1. monoclinic ZrTi2SnS8 (Pm): PBE+D3(BJ) enthalpy of formation -1.23 eV atom⁻¹
2. orthorhombic TaW3Si8 (Cmmm): GGA-PBEsol enthalpy of formation -0.45 eV atom⁻¹
3. Co4HfZrSi4 (Cmmm): GGA-PBE enthalpy of formation -0.79 eV atom⁻¹
4. Li3Ga2AlO6 (C2/m): GGA-PBEsol enthalpy of formation -2.30 eV atom⁻¹
5. rhombohedral InBP2 (R3m): GGA-PBE enthalpy of formation 0.13 eV atom⁻¹
6. monoclinic Cu2CdSnO4 (C2/m): optB88-vdW (remark: doubtful: it includes the strain energy of another functional's geometry) enthalpy of formation -1.15 eV atom⁻¹
7. rhombohedral GeSb2Te4 (R3m): SevenNet-l3i5 (machine-learned potential) (remark: doubtful: it includes the strain energy of another functional's geometry) enthalpy of formation -0.12 eV atom⁻¹ [observed: GeSb2Te4 (layered tetradymite-like, R-3m): formation enthalpy = -79.14 kJ/mol (298 K, silver-saturated, extrapolated from 455-505 K, EMF of galvanic cells)]
8. rhombohedral InGaNAs (R3m): PW91 (remark: doubtful: it includes the strain energy of another functional's geometry) enthalpy of formation -0.02 eV atom⁻¹
9. MoWS4 (C2/m), sheet, 1 layer: vdW-DF-C09 (remark: doubtful: it includes the strain energy of another functional's geometry) enthalpy of formation -1.05 eV atom⁻¹
10. tetragonal MgTaNbO6 (P-421m): DFT-LDA (remark: doubtful: it includes the strain energy of another functional's geometry) enthalpy of formation -3.16 eV atom⁻¹
11. orthorhombic CdHg5Zn2S4Se4 (Amm2): r²SCAN enthalpy of formation -0.44 eV atom⁻¹
12. rhombohedral Zr2Rh2BiSb (R3m): PET-MAD-S 1.6 (machine-learned potential) enthalpy of formation -0.99 eV atom⁻¹
13. β-CoAl: GGA-PBE (remark: doubtful: it includes the strain energy of another functional's geometry) enthalpy of formation -0.60 eV atom⁻¹ [observed: formation enthalpy = -110 kJ/mol]
14. 3R-Nb2CS2, sheet, 1L nanosheet: optB88-vdW (remark: doubtful: it includes the strain energy of another functional's geometry) enthalpy of formation -1.00 eV atom⁻¹
15. orthorhombic HfTiO4 (P21212): revPBE (remark: doubtful: it includes the strain energy of another functional's geometry) enthalpy of formation -3.11 eV atom⁻¹ [observed: HfTiO4 (orthorhombic alpha-PbO2 type, disordered, Pbcn): formation enthalpy = -2034 kJ/mol (powder, 298 K, oxide-melt solution calorimetry with tabulated oxide enthalpies)]
16. cassiterite (SnO2): GGA-PBEsol enthalpy of formation -1.75 eV atom⁻¹ [observed: formation enthalpy = -580.7 kJ/mol (tetragonal, 298 K)]